| crystal | space group | theory | remark | theoretical band gap [eV] | experimental value |
|---|---|---|---|---|---|
| K<sub>6</sub>SbO<sub>5</sub>Br | #216 | HSE06 hybrid DFT | - | 2.5 | - |
| RbLiB2Br8 | R-3 | r2SCAN+rVV10 | - | 5.1 | - |
| BaCmSi<sub>4</sub>N<sub>7</sub> | #186 | HSE06 hybrid DFT | - | 3.8 | - |
| Rb<sub>3</sub>CoF<sub>6</sub> | #2 | HSE06 hybrid DFT | - | 4.2 | - |
| K<sub>3</sub>Bi<sub>2</sub>ScTe<sub>6</sub> | #12 | HSE06 hybrid DFT | - | 2.1 | - |
| Ac<sub>2</sub>MgFeO<sub>6</sub> | #12 | HSE06 hybrid DFT | - | 1.5 | - |
| BeO | P42/mnm | GW (G0W0 from r2SCAN) | - | 10.8 | BeO (wurtzite, P63mc): band gap = 10.6 eV |
| LiOsO<sub>2</sub>F<sub>2</sub> | #14 | r2SCAN meta-GGA | - | 0.8 | - |
| CuNi<sub>2</sub>F<sub>6</sub> | #136 | HSE06 hybrid DFT | - | 4.0 | - |
| Cs4Au3 | I-43d | HSE06 hybrid DFT | - | 0.0 | - |
| TlAgRe2O8 | C2/m | r2SCAN+rVV10 | - | 3.0 | - |
| Rb2KYF6 | P21/c | r2SCAN meta-GGA | - | 7.3 | - |
| Tl<sub>2</sub>SbCl<sub>6</sub> | #225 | r2SCAN+rVV10 | - | 0.0 | - |
| Sr<sub>2</sub>Pt<sub>3</sub>AuSn<sub>4</sub> | #115 | r2SCAN meta-GGA | - | 0.0 | - |
| Mg4Se3S | Pm-3m | HSE06 hybrid DFT | - | 2.8 | - |
| KLiCeBr<sub>6</sub> | #163 | HSE06 hybrid DFT | - | 2.7 | - |
| Sr4Ag3Zn | Pmm2 | r2SCAN meta-GGA | - | 0.0 | - |
| YNi<sub>4</sub>Sn<sub>2</sub> | #140 | r2SCAN meta-GGA | - | 0.0 | - |
| FrMnCmSe3 | Cmcm | HSE06 hybrid DFT | - | 2.9 | - |
| Li<sub>2</sub>ThGeSe<sub>4</sub> | #10 | HSE06 hybrid DFT | - | 1.5 | - |
| InPuO<sub>4</sub>(OH)<sub>2</sub> | #2 | r2SCAN+U | - | 1.9 | - |
| ordered CsSn<sub>0.25</sub>Ge<sub>0.75</sub>Br<sub>3</sub> | #229 | HSE06 hybrid DFT | - | 0.8 | - |
| TbInSnCl<sub>6</sub> | #149 | HSE06 hybrid DFT | 4f levels left out | 4.0 | - |
| BaMgO2 | P3121 | HSE06 hybrid DFT | - | 4.7 | - |
| Na3LiSb2S6 | C2/m | r2SCAN meta-GGA | - | 0.0 | - |
| CoTi<sub>4</sub>S<sub>8</sub> | #12 | HSE06 hybrid DFT | - | 0.0 | - |
| Na<sub>2</sub>Sr<sub>2</sub>MoO<sub>6</sub> | #12 | r2SCAN meta-GGA | - | 3.0 | - |
| BaSiO<sub>3</sub> | #166 | HSE06 hybrid DFT | - | 5.3 | - |
| C<sub>12</sub>H<sub>18</sub>Br<sub>2</sub>N<sub>2</sub>O<sub>2</sub> | #2 | HSE06 hybrid DFT | - | 2.7 | - |
| BaAl<sub>2</sub>Te<sub>4</sub> | #87 | HSE06 hybrid DFT | - | 2.4 | - |
| C<sub>24</sub>H<sub>24</sub>MnN<sub>6</sub>O<sub>4</sub> | #2 | HSE06 hybrid DFT | - | 3.5 | - |
| Mg<sub>3</sub>Pd<sub>3</sub>In<sub>2</sub> | #71 | r2SCAN meta-GGA | - | 0.0 | - |